First-principles data

compound  space group  functional  cell parameter a [Å]  expt.
pyrite-type RhSe2  Pa-3  HSEsol  5.943  a = 6.002 Å (pyrite)
LaPdBi  F-43m  revTPSS  6.868  a = 6.82 Å